| formula | symmetry | system | theory | remark | result | experiment |
|---|---|---|---|---|---|---|
| Cd2Zn3S2Se3 | R3m | - | LDA | - | volume 23.0 Å³ per atom | - |
| Na2LiAgBe4Sb4 | C2/m, No. 12 | - | PET-OMat-S (machine-learned potential) | doubtful: the cell and its end members may not have kept one structure | NaLiBe2Sb2–NaAgBe2Sb2 mixing energy (P-3m1 endmembers as reference) 8.045 meV per atom | - |
| LiSrAs | P63/mmc, No. 194 | - | QSGW | - | calculated band gap 2.39 eV | - |
| YPt3Ge | P4mm, No. 99 | - | WC | - | average DOS within approximately ±0.2 eV of the Fermi level 0.420 states/eV per atom | - |
| Cd5S3Te2 | I-4m2 | - | HSE06 | - | calculated minimum direct energy gap 1.371 eV | - |
| BiTeO | I4/mmm | - | LDA | - | calculated band gap 0.00 eV | - |
| NaAlSe2 | C2, No. 5 | under uniaxial strain of -1.2% in the [010] direction | r2SCAN | - | volume 36.6 Å³ per atom | unstrained NaAlSe2 (C2/c): volume 24.88 Å³/atom (diffraction) |
| Ba2RuSnO6 | P4/mmm | - | r2SCAN | - | calculated band gap 0.00 eV | - |